a learned potential, Reuss's bound at 300 K, on a structure that the potential relaxed and DFT didn't run on Mg2TiRh3 in Cmmm, #65 finished: Reuss bulk modulus at room temperature from a machine-learning interatomic potential = 144.3 GPa
a learned potential, Reuss's bound at 300 K, on a structure that the potential relaxed and DFT didn't run on oP10-CrB4 finished: Reuss bulk modulus at room temperature from a machine-learning interatomic potential = 255.6 GPa [measured: bulk modulus = 230 GPa (powder, high-pressure X-ray diffraction)]